When tetragonal Cu3VO4 (I-42m, tetragonal) is calculated with DFT (PBE), the volume is 11.9 Å³/atom. We ran PET-MAD-S 1.6 (machine-learned potential) on orthorhombic Cd3PAs (Cmme, orthorhombic) and found that its volume is 24.8 Å³/atom. We ran MACE-MPA-0 (machine-learned potential) on orthorhombic MgPd3 (Cmmm, orthorhombic) (-3.6% uniaxial strain along [001]) and found that its volume is 15.6 Å³/atom. When HfTiV2O8 (Imm2) is calculated with PET-OMat-S (machine-learned potential), the volume is 11.0 Å³/atom. We ran PET-OMAD-S (machine-learned potential) on AlW3 (R-3m) and found that its volume is 15.5 Å³/atom. We ran rev-vdW-DF2 on Pb3ZrSn2O9 (P4mm) and found that its volume is 14.2 Å³/atom. When monoclinic Pt4GeSi3 (Pm, monoclinic) is calculated with DFT (PBE), the volume is 15.8 Å³/atom. When SrCaTa2O6 (Imm2) (-1.2% biaxial strain in the (001) plane) is calculated with PET-OMAD-S (machine-learned potential), the volume is 12.4 Å³/atom. When monoclinic PtNiGeSi (Pm, monoclinic) (+3% biaxial strain in the (001) plane) is calculated with DFT (PBE), the volume is 15.0 Å³/atom. We ran DFT (PBE) on rhombohedral Sc2GaAlN4 (R3m, rhombohedral) and found that its volume is 10.3 Å³/atom. We ran DFT (PBE) on orthorhombic TaRuCN (Pmm2, orthorhombic) (at 4 GPa) and found that its volume is 10.6 Å³/atom. When t-HfO2 is calculated with DFT-LDA, the volume is 10.6 Å³/atom. Measurements on HfO2 (P21/c) find a volume of 11.53 Å³/atom (diffraction). We ran r²SCAN+D3(BJ)-ATM on B2NP (P3m1) and found that its volume is 10.7 Å³/atom. When β-MoGe2 (I4/mmm, tetragonal) is calculated with DFT (PBE), the volume is 15.4 Å³/atom. Experiment gives MoGe2 (Pnma) a volume of 15.65 Å³/atom (diffraction). When Hg4TeSe3 (P-43m) (+3% biaxial strain in the (001) plane) is calculated with DFT (PBEsol), the volume is 30.8 Å³/atom. When KHgCl3 (Pm-3m) (at 2 GPa) is calculated with r2SCAN meta-GGA, the volume is 27.9 Å³/atom. We ran r2SCAN meta-GGA on hexagonal W3Mo5N8 (P-6m2, hexagonal) (-0.75% uniaxial strain along [0001]) and found that its volume is 10.0 Å³/atom. When orthorhombic GeSc2SeTe3 (Imm2, orthorhombic) is calculated with SevenNet-0 (machine-learned potential), the volume is 28.1 Å³/atom. We ran SevenNet-l3i5 (machine-learned potential) on orthorhombic SrZnOTe (Cmcm, orthorhombic) and found that its volume is 22.5 Å³/atom. We ran SevenNet-0 (machine-learned potential) on hexagonal Hf3C2 (P63/mmc, hexagonal) and found that its volume is 15.7 Å³/atom. We ran DFT (PBE) on trigonal B5AlSb6 (P3m1, trigonal) and found that its volume is 20.0 Å³/atom. When cubic ZrSiO4 (F-43m, cubic) is calculated with PET-MAD-S 1.6 (machine-learned potential), the volume is 23.2 Å³/atom. Experiment gives ZrSiO4 (I41/amd) a volume of 10.90 Å³/atom (diffraction). We ran r²SCAN+D3(BJ) on α-AgF2 and found that its volume is 13.6 Å³/atom. Experiment gives AgF2 (Pbca) a volume of 13.59 Å³/atom (diffraction). We ran PET-MAD-S 1.6 (machine-learned potential) on tetragonal TaNbRu6 (P4/mmm, tetragonal) (+0.8% biaxial strain in the (001) plane) and found that its volume is 14.6 Å³/atom.